According to r2SCAN, KNa7Ba4Mg4(PO4)8 (P1) has a Young's modulus of 129 GPa.

According to r2SCAN, Ti2Si3Se (Cmcm) has an average volume per atom of 15.3 Å³ per atom.

At the r²SCAN+U+rVV10 level, the (100) surface of LiCuO2 (P-1) shows a valence band maximum below the vacuum level of 6.20 eV.

At the r2SCAN level, Sc₂Hf₃Co₃Cu₂Sn₂Sb₃ (R3m) shows a ρ of 9.02 g/cm^3, an E_compound − E_competing phases of 21 meV per atom and a cohesive energy Ec of 4.86 eV atom⁻¹.

According to the study of a defect in HSE06 (with r²SCAN's lattice and size correction), Al on Mg's site in Mg4Zn2As3N9 (Cmc21) has an aluminum donor binding energy below the conduction band edge with the HSE06 hybrid functional of 0.21 eV, a HSE06 defect acceptor level above the VBM of 3.50 eV and an ionisation energy of the defect's deepest level with respect to the nearer band edge (HSE06) of 0.21 eV.

At the r²SCAN+U level, orthorhombic cobalt(II) orthovanadate shows a bulk elastic modulus of 132 GPa. As measured, it has a bulk modulus of 122 GPa (powder, high-pressure X-ray diffraction to 9.3 GPa).

At the r²SCANh level, Cu₁₂Hg₅Sn₆BPSe₁₈S₅ (P1) shows a calculated bandgap energy of 0.41 eV.

According to HSE06, TcSb (P213) has a calculated minimum direct band gap of 1.19 eV and a calculated energy gap including spin-orbit interaction of 1.08 eV.

According to r²SCAN+rVV10, DyY₃S₆ (P2₁/m) has an E_compound − E_competing phases of 7 meV per atom.

At the r²SCAN+U level, CuMg₉O₁₀ (C2/m) shows a largest atom-resolved magnetic moment of 0.72 Bohr magnetons, a saturation magnetization of 0.00 T and a magnetic energy difference ΔE = E_other − EFM (lowest-energy other order) of -1 meV per magnetic atom.

According to r2SCAN, Ta11CrGe24 (C222) has a bulk elastic modulus of 156 GPa.

At the r²SCAN+U+rVV10 level, TlCu₃O₂(0001) surface (R-3m) shows a valence band maximum below the vacuum level of 4.66 eV.

At the r2SCAN level, Ti₂WC₃ (P-3m1) shows a bulk elastic modulus of 303 GPa.

According to r²SCAN+U+rVV10, Li₂Fe₂O₃ (C2) has a ρ of 4.48 g/cm^3 and an E_compound − E_competing phases of 91 meV per atom.

According to r2SCAN, double perovskite Ba2ScNbO6 (Fm-3m) has a ρ of 6.04 g/cm^3, an E_compound − E_competing phases of -88 meV per atom and a cohesive energy Ec of 6.56 eV atom⁻¹.

According to HSE06, Zn5B12N2 (R-3m) has a calculated bandgap energy of 0.00 eV.

At the r²SCAN+rVV10 level, a neutral vacant Cl site in TlY₂Cl₇ (P2₁/c) shows a vacancy-induced change in total magnetic moment of 1 Bohr magnetons.

According to HSE06, Ba₂XeO₆ (P-3m1) has a calculated bandgap energy of 3.73 eV.

At the r2SCAN level, Ti₂₅Mo₅N₂₉ (P4) shows a ρ of 6.06 g/cm^3, an E_compound − E_competing phases of 13 meV per atom, a cohesive energy Ec of 6.52 eV atom⁻¹ and an electronic density of states at the Fermi level N(EF) of 0.42 per eV per atom.

According to r2SCAN, Ba₃AgPb₃ (C2/m) has an average vacancy-set energy of 1.16 eV.

According to r2SCAN, Ti₄Ru₂RhPb₂ (I4/mmm) has a ρ of 9.32 g/cm^3, a cohesive energy Ec of 5.18 eV atom⁻¹ and an electronic density of states at the Fermi level N(EF) of 0.631 per eV per atom.

According to r2SCAN, Ga2Al7 (Immm) has an enthalpy of formation of 0.04 eV atom⁻¹.

At the r2SCAN level, BaAu4 (P63/mmc) shows a ρ of 10.13 g/cm^3, an E_compound − E_competing phases of 194 meV per atom, a cohesive energy Ec of 3.50 eV atom⁻¹ and an electronic density of states at the Fermi level N(EF) of 0.35 per eV per atom.

According to r²SCAN+rVV10, Li₂Ru₄Ga₃ (I4/mmm) has a bulk elastic modulus of 83 GPa.